Calculated properties

K1 Se3 Tl1 (space group Cmc2₁, orthorhombic) | B1WC | theoretical band gap: 1.08 eV
2H-tantalum ditelluride (space group P6₃/mmc, hexagonal) | r²SCAN+rVV10 | theoretical band gap: 0.00 eV [measured: TaTe2 (C2/m): band gap 0 eV (metallic, no gap)]
Ag2 As2 Ba1 (space group P4/mmm, tetragonal) | HSE06 | theoretical band gap: 0.00 eV
SiF4 (space group I-43m), at 6 GPa | DD-r²SCANH | theoretical band gap: 15.06 eV
Y2FeZnC (space group P4/mmm), +1.2% uniaxial strain along [110] | PBEsol+DMFT | theoretical band gap: 0.00 eV
C1 Nb2 Zn1 (space group P6₃/mmc, hexagonal) | MS0 | theoretical band gap: 0.00 eV
Ca1 F6 Ni1 (space group R3̄, rhombohedral), uniaxial strain ∥ [11̄00]: +3% | DD-r²SCANH | theoretical band gap: 6.71 eV
ScAu5 (space group P4/mmm), on the lattice of YAu5 | PBEsol | theoretical band gap: 0.00 eV
Ag3 Sc1 Y2 (space group P4/mmm, tetragonal), constrained to the Y₂ScCu₃ lattice | HSE06 | theoretical band gap: 0.00 eV
Br4 Rb2 Te1 (space group I4/mmm, tetragonal) | r²SCAN+SOC | theoretical band gap: 2.04 eV
NbPO5 (space group P4/nmm), +0.8% biaxial strain in the (100) plane | HSE06 | theoretical band gap: 4.97 eV
Bi2 Ge1 Se4 (space group R3̄m, rhombohedral) | optB86b-vdW | theoretical band gap: 0.33 eV
Sr2NF (space group R-3m), on the lattice of Ba2NF | vdW-DF-cx | theoretical band gap: 1.12 eV
La1 Li2 Na1 P2 (space group P3̄m1, trigonal) | SCAN0 | theoretical band gap: 2.07 eV
As4 Pd1 Sr3 (space group Immm, orthorhombic), biaxially strained by +1.2% in the (001) plane | PBEsol | theoretical band gap: 0.00 eV
Au3 Hf1 Na1 Te4 (space group P4̄3m, cubic) | PBEsol | theoretical band gap: 0.53 eV
hcp ruthenium (space group P6₃/mmc, hexagonal), uniaxial strain ∥ [0001]: -1.5% | N12 | theoretical band gap: 0.00 eV [measured: unstrained Ru (hexagonal, P63/mmc): band gap 0 eV (a metal, no gap)]
barium zincate (BaZnO₂) (space group R3̄m, rhombohedral), pressurized to 2 GPa | revPBE0 | theoretical band gap: 4.71 eV
Ag3 O4 Sb1 (space group P4̄3n, cubic), uniaxial strain ∥ [110]: -1% | optB88-vdW | theoretical band gap: 0.00 eV
Al1 Ga1 In3 N5 (space group R3m, rhombohedral) | vdW-DF-cx | theoretical band gap: 0.15 eV
In3BN4 (space group P-43m) | HSE06 | theoretical band gap: 0.81 eV
Be1 Hg1 S2 (space group P4̄m2, tetragonal) | GLLB-SC | theoretical band gap: 2.16 eV
η-AuSn₄ (space group Ccce, orthorhombic), uniaxial [100] strain of +1.6%, laterally clamped | optB88-vdW | theoretical band gap: 0.00 eV
Ag2 Ge1 Mg1 S4 (space group I4̄2m, tetragonal) | B3PW91 | theoretical band gap: 2.32 eV
Pd3Au (space group I4/mmm), at 4 GPa | HSE06 | theoretical band gap: 0.00 eV
Ba6 Ca3 Mg1 Sr2 (space group Imm2, orthorhombic), uniaxial strain ∥ [100]: +1.5% | PBEsol | theoretical band gap: 0.00 eV
strontium trisulfide (SrS₃) (space group P4̄2₁m, tetragonal) | r²SCAN+D3(BJ) | theoretical band gap: 1.86 eV
Hg1 Se3 Te2 Zn4 (space group Imm2, orthorhombic) | HSE06 | theoretical band gap: 1.30 eV
Ge1 Hf2 O8 Pb1 (space group Cmm2, orthorhombic), constrained to the Hf₂SnGeO₈ lattice | r2SCAN | theoretical band gap: 2.23 eV
In3Ga2P3Sb2 (space group R3m), +3% uniaxial strain along [1-100] | WC | theoretical band gap: 0.00 eV
Ti4RuCu3 (space group P4mm) | vdW-DF-cx | theoretical band gap: 0.00 eV
trirutile MgBi₂O₆, biaxially strained by -1% in the (001) plane | CAM-B3LYP | theoretical band gap: 4.03 eV [measured: MgBi2O6 (P42/mnm): optical gap 1.8 eV (at an unstated temperature, on a degenerate n-type polycrystal)]